First-principles data

| formula | symmetry | case | method | remark | result | observed |
|---|---|---|---|---|---|---|
| Be3Rh | P-3m1, #164 | - | anisotropic Eliashberg theory in r²SCAN | - | superconducting transition temperature from anisotropic Eliashberg theory with the r2SCAN functional 2.4 K | - |
| Li3TbTl4 | Im-3m, #229 | - | DFT-r2SCAN | - | volumetric mass density 8.91 g cm⁻³; energy relative to the most stable decomposition products -2 meV/atom; electronic density of states at the Fermi level N(EF) 0.39 per eV per atom | - |
| AcNiSn | Pnma, #62 | - | DFT-r2SCAN | - | average volume per atom 24.3 Å3/atom | - |
| CaPb2S4Sr | P2_1/m, #11 | - | DFT-r2SCAN | - | calculated minimum direct band gap 1.57 eV | - |
| A15 Zr3Au | Pm-3n | - | DFT-r2SCAN | - | average volume per atom 20.9 Å3/atom | volume = 20.64 Å³/atom (diffraction) |
| Mg7Sc | Im-3m, #229 | - | DFT-r2SCAN | - | magnetic moment 0.00 Bohr magnetons per atom | - |
| cesium orthoarsenate | I-42m, #121 | gap: HSE06, wavelength: 589, thickness: 500 | an independent-particle absorption spectrum (r²SCAN, shifted to HSE06's gap) | - | calculated blueshift of the optical absorption onset from the electronic band gap 0.95 eV; difference in optical absorption threshold between polarizations 0.08 eV; α at λ = 589 nm 0.00 per μm; theoretical maximum solar cell efficiency for a film 500 nm thick 0.0 %; refractive index at 589 nm 1.68; birefringence at 589 nm 0.004 | - |
| LiRu2Sn | Fm-3m, #225 | - | DFT-r2SCAN | - | volumetric mass density 9.23 g cm⁻³; cohesive energy Ec 4.29 eV/atom; electronic density of states at the Fermi level N(EF) 1.023 per eV per atom | - |
| Bi2SbZr3 | Cmcm, #63 | - | r²SCAN+rVV10 | - | average volume per atom 24.5 Å3/atom | - |
| Ta2O3BrCl3 | Cm | scheme: MBD-FI, parts: layers | PBE+MBD-FI | - | PBE+MBD-FI volume per atom 23.53 Å3/atom; PBE+MBD-FI exfoliation energy 7.9 meV Å⁻² | - |
| C2InN3 | P-1, #2 | - | optB86b-vdW | - | energy relative to the most stable decomposition products 318 meV/atom | - |
| CsNb9S18 | P-6m2, #187 | wavelength: 555, thickness: 200 | DFT-PBEsol | - | polarization-dependent reflectance difference (555 nm) 8 points | - |
| I6SnSr2 | R-3m, #166 | - | r²SCAN+rVV10 | - | calculated band gap 2.08 eV | - |
| CsGeLaTe4 | P2_1, #4 | - | r²SCAN+rVV10, at 0 K, by one route | - | Ps 8.3 μC/cm2 | - |
| F4N2O3Ti3 | Amm2, #38 | - | DFT-r2SCAN | - | average volume per atom 14.1 Å3/atom | - |
| cadmium orthosilicate | I-4, #82 | - | a calculation of effective masses (r²SCAN on HSE06's structure, without spin-orbit coupling) | or more | mh* along the heaviest direction 50 m_0 | - |
| BLi4N5 | Cmmm, #65 | - | DFT-HSE06 | - | calculated minimum direct band gap 3.42 eV; volumetric mass density 1.45 g cm⁻³; energy relative to the most stable decomposition products 56 meV/atom | - |
| HfLu2Se4 | Cmmm, #65 | - | r²SCAN+rVV10 | - | ΔEf -1.80 eV/atom | - |
| Br2HfO | Imm2, #44 | - | r²SCAN+rVV10 | - | calculated minimum direct band gap 2.74 eV | - |
| AuTl2 | I4/mcm, #140 | - | DFT-r2SCAN | - | ΔEf -0.04 eV/atom | - |
| BaIrSn3 | I4mm, #107 | - | r²SCAN, from the optical spectrum | - | intraband plasma frequency 3.54 eV | - |
| PdS6Zr3 | P31m, #157 | - | a learned potential, harmonic, on a structure that the potential relaxed and DFT didn't | - | lowest Γ-point optical phonon frequency from a machine-learned potential (negative if imaginary) 93 1/cm; maximum phonon frequency at Γ from a machine-learned interatomic potential (no NAC) 414 1/cm; lowest cell-doubling zone-boundary phonon frequency (MLIP, imaginary modes shown as negative) 29 1/cm; largest imaginary phonon frequency from a machine-learning potential (given as negative, 0 if none) 0 1/cm; MLIP maximum phonon frequency 433 1/cm; MLIP-predicted mean phonon wavenumber 221 1/cm | - |
| InGeSe3 | R-3 | - | r²SCAN+rVV10 with independent particles and r²SCAN+rVV10's gap, where absorption reaches 1 per μm | by direct transitions alone, 0.64 eV above the indirect gap | photon energy at α = 1 × 10⁴ cm⁻¹ 1.68 eV | - |
| rock-salt indium(III) phosphide | - | - | DFT-r2SCAN | - | magnetic moment 0.00 Bohr magnetons per atom | - |
| K2HfCl6 | Fm-3m | - | r²SCAN+rVV10 | - | mh* along the heaviest direction 1.83 m_0; separation ΔE between the top valence band and the next lower band at the hole band edge 0.00 eV; smallest vertical gap to the next band up among states near the conduction band edge 0.00 eV; minimum splitting between the top two valence bands near the VBM 0.00 eV; larger of the average electron and hole effective masses 1.88 m_0; ⟨m*⟩(heavier carrier)/⟨m*⟩(lighter carrier) 1.03 | - |
| B2Co2Sm | I4/mmm, #139 | - | DFT-r2SCAN | - | volumetric mass density 7.84 g cm⁻³; energy relative to the most stable decomposition products -51 meV/atom; electronic density of states at the Fermi level N(EF) 0.33 per eV per atom | - |
| MgSc2Tl | Fm-3m, #225 | - | DFT-PBEsol | - | ω_log 11.6 meV; λ⟨ω²⟩ 66 meV² | - |
| MgCuSb | F-43m | - | r²SCAN+rVV10 | - | ΔEf -0.13 eV/atom | - |
| Na2O6TeTi | R3, #146 | - | DFT-HSE06 | - | ε(0) 10.3 | - |
| KNi2Sb2 | I4/mmm | - | DFT-r2SCAN | - | volumetric mass density 5.63 g cm⁻³; energy relative to the most stable decomposition products 71 meV/atom; cohesive energy Ec 3.31 eV/atom; electronic density of states at the Fermi level N(EF) 0.60 per eV per atom | - |
| CsMnI3 | P63/mmc | - | r²SCAN+U | - | average volume per atom 41.7 Å3/atom | volume = 40.42 Å³/atom (diffraction) |
| BaIn2Pd | Cmcm, #63 | - | DFT-r2SCAN | - | average volume per atom 27.3 Å3/atom | - |